First-principles data

crystal; symmetry; case; theory; remark; result; experiment
Al5N2As2Sb; R3m; -; PET-OMAD-S (machine-learned potential); -; bulk modulus 77 GPa; -
Ta2IrAl5; C2/m; ε_[010] = +3.6%, uniaxial; LDA; -; calculated band gap 0.0 eV; -
Pb2Sn6Se7S; Cm; -2% isotropic strain within the (010) plane; r2SCAN+rVV10; -; mean electron mass 0.19 m_e; -
AuPO2; Pm; -; HSE06+D3(BJ); -; calculated smallest direct gap 1.964 eV; -
C5H6N2O5; P-1; -; rVV10; -; "lattice constant a 5.833 Å; lattice constant b 6.668 Å; lattice constant c 9.470 Å; density 1.762 g/cm³; mean distance to the nearest neighbour 1.124 Å; shortest distance from N to its first shell of neighbours 1.043 Å"; a = 5.899, b = 6.929, c = 9.592 Å (single crystal, 298 K, single-crystal X-ray diffraction, on the paper's own axes)
TlFeSe2; C2/m; ε_[010] = -1%, uniaxial; PBEsol; "not the ground state; doubtful"; "density of states within about 0.2 eV of the Fermi level 0.614 states/eV per atom; energy relative to the unstrained cell 0.737 meV/atom; uniaxial stress, positive in tension -1.003 GPa"; -
Li6PO5I; F-43m; +3% biaxial strain in the (001) plane, other dimensions held; r²SCAN; -; calculated band gap 5.8 eV; -
Ge7C3; Cm; -; r²SCAN; -; energy of formation 0.5 eV/atom; -
MgZnPt6; Fm-3m; -2.4% isotropic strain within the (111) plane; HISS; -; volume 14 Å³/atom; -
C12H12Se4; C2/m; at 4.5 GPa; rVV10; -; volume 10 Å³/atom; -
Nb3Mn5Co3Al; P3m1; -; PET-OMat-S (machine-learned potential); -; "shear modulus (Hill average) 79.73 GPa; Young's modulus (Hill average) 210.3 GPa; elastic constant C11 306.6 GPa; elastic constant C12 136.2 GPa; elastic constant C13 131.4 GPa; elastic constant C33 327.2 GPa"; -
Sn2Ge2SSe3; I4/mmm; -; SCAN; -; volume 24 Å³/atom; -
ZnTe; F-43m; +1.2% shear strain between [110] and [001]; r²SCAN; -; "hole mass (harmonic mean over directions) 0.226 m_e; energy relative to the unstrained cell 0.431 meV/atom; shear stress 0.403 GPa"; unstrained ZnTe (zincblende, F-43m): hole mass = 0.65 m_e (300 K)
Co2NbGe2; I4/mmm; -; RPA@r2SCAN; -; energy of formation -0.1 eV/atom; -
PtIr3Al4; Im-3m; -; RPA@PBEsol; doubtful: it includes the strain energy of another functional's geometry; energy of formation -0.9 eV/atom; -
Nb11Ru; Immm; ε_[010] = -3%, uniaxial; PBEsol; -; volume 17 Å³/atom; -